compound	symmetry	system	theory	average volume per atom [Å3/atom]	measured
PdIn	Pm3̄m, No. 221	at 9 GPa	PBE	16.9	-
La₂Mg₁₇	R3̄m, No. 166	-	r2SCAN	24.8	La2Mg17 (P63/mmc): volume = 25.05 Å³/atom (diffraction)
SrTi₂SnO₆	P4/mmm, No. 123	-	PBEsol	11.9	-
HfZrW₂S₈	C2/m, No. 12	-	r2SCAN	20.4	-